Computed values

We ran PBEsol on Ti4CrAlN2 (P-6m2) (+0.5% uniaxial strain along [0001]) and found that its mean atomic volume is 12.5 Å^3/atom.
When trigonal TiSiC2 (P3m1) (9 GPa) is calculated with PBEsol, the effective mass of electrons is 0.88 m₀.
When monoclinic NaLiAl2O4 (Pc) is calculated with MACE-MPA-0 (machine-learned potential), the mean atomic volume is 11.9 Å^3/atom.
We ran PBE on trigonal CaMn2PAs (P3m1) (remark: doubtful) and found that its DOS within ~0.2 eV of EF is 0.303 states/eV per atom.
When trigonal TaZr2CGe2 (P3m1) is calculated with PBEsol, the ΔHf is 0.13 eV/atom.
Measurements on unstrained LuSi2 (P6/mmm) find a volume of 16.44 Å³/atom (diffraction). When hexagonal LuSi2 ((0001)-plane biaxial strain: +1.5%) is calculated with PBE, the mean atomic volume is 18.7 Å^3/atom.
We ran SCAN on trigonal Ni2Pd (P-3m1) (remark: doubtful) and found that its mean atomic volume is 12.1 Å^3/atom.
We ran PBEsol on monoclinic B4N3P (Cm) (under +1.2% shear between [010] and [100]) and found that its effective mass of electrons is 0.43 m₀.
When ScInN2 (R-3m) (-3% uniaxial strain along [0001]) is calculated with MACE-MPA-0 (machine-learned potential) (remark: without LO-TO splitting), the highest phonon wavenumber at q = 0 (without LO–TO splitting) is 506 1/cm.
When monoclinic SnSiO4 (C2) (+3% biaxial strain in (010), no Poisson relaxation) is calculated with LDA (remark: doubtful), the hole eff. mass (directional harmonic avg.) is 5.896 m₀.
In the lab, HgTe (zinc blende, F-43m) shows a highest zone-centre phonon of 116 cm⁻¹ (film, 1.5 K, resonant Raman scattering). We ran r²SCAN on cinnabar HgTe (remark: without LO-TO splitting) and found that its highest phonon wavenumber at q = 0 (without LO–TO splitting) is 177 1/cm.
We ran LDA on monoclinic Si2CO6 (C2) and found that its computed VBM–CBM gap is 6.27 eV.
As measured, Si3N4 (Fd-3m) has a formation enthalpy of -776 kJ/mol (powder, oxide melt drop solution calorimetry). When gamma-Si3N4 (Fd-3m) is calculated with PBE (remark: doubtful: it includes the strain energy of another functional's geometry), the ΔHf is -0.95 eV/atom.
When smithsonite (ZnCO3) (R-3c) is calculated with WC, the computed minimum direct band gap is 4.635 eV.
We ran PBEsol on NiPd3Ge4 (Pm) (+2.4% biaxial strain in the (001) plane) and found that its mean atomic volume is 15.5 Å^3/atom.
When tetragonal Y2Se2Te (I-4m2) is calculated with LDA, the mean atomic volume is 31.9 Å^3/atom.
When zinc-blende SnC is calculated with AM05, the mean atomic volume is 15.9 Å^3/atom.
When tetragonal FeGa2 (P4/mmm) is calculated with RPBE, the computed VBM–CBM gap is 0.00 eV.
We ran PBEsol on tetragonal GaAl2F9 (P4/mmm) (uniaxial strain ∥ [110]: -1%) and found that its mean atomic volume is 12.6 Å^3/atom.
When trigonal Zr5TaC4 (P3m1) is calculated with PW91, the mean atomic volume is 15.4 Å^3/atom.
When triclinic Hf2ZrSnO8 (P1) is calculated with r²SCAN, the mean atomic volume is 11.7 Å^3/atom.
When tetragonal BaNbMnSb2 (I-4m2) is calculated with SevenNet-0 (machine-learned potential), the isotropic shear modulus μ (Hill approximation) is 8.86 GPa, the Hill-averaged Young's modulus is 25.15 GPa, the C11 is 67.10 GPa, the C12 is 42.11 GPa, the C13 is 46.77 GPa and the C33 is 61.72 GPa.
When orthorhombic ZrHfSi2 (Pmc21) is calculated with PBE, the ΔHf is -0.88 eV/atom.
We ran revPBE on GeCSi6 (Pm) (-4.5% biaxial strain in the (001) plane) and found that its DOS within ~0.2 eV of EF is 0.166 states/eV per atom.